Simulation summary

BaBe2N2 (space group I4/mcm)
functional: SCAN
V/N: 13.4 Å3/atom

Ag3VO4 (space group P212121)
functional: r²SCAN
formation energy from the elements: -1.24 eV/atom

Co2N5TaZr2 (space group C2/m)
functional: PET-OMat, harmonic, on a structure that the potential relaxed and DFT didn't
lowest Γ-point optical phonon frequency from a machine-learned potential (negative if imaginary): -44 1/cm
highest zone-centre mode wavenumber from an ML force field neglecting LO/TO splitting: 673 1/cm
phonon ω_min over cell-doubling q (ML potential, < 0 if imaginary): -44 1/cm
imaginary soft-mode frequency from an ML potential (most negative value, 0 if none): -44 1/cm
phonon ω_max (MLIP): 727 1/cm

CrFeGe (space group F-43m)
functional: r²SCAN
V/N: 14.9 Å3/atom

In2SnO5 (space group P-1)
functional: r²SCAN+rVV10
calculated energy gap: 1.53 eV

H11HfO12Y3 (space group P1)
functional: HSE06
calculated energy gap: 5.19 eV

tetragonal FeZr2
functional: r²SCAN
calculated energy gap: 0.00 eV
observed: band gap 0 eV (a metal, no gap)

La12Cu5AlSi3Se9S19 (space group P1)
functional: rev-vdW-DF2
calculated density: 5.05 g/cc
decomposition energy ΔE_d (compound minus competing phases): 17 meV per atom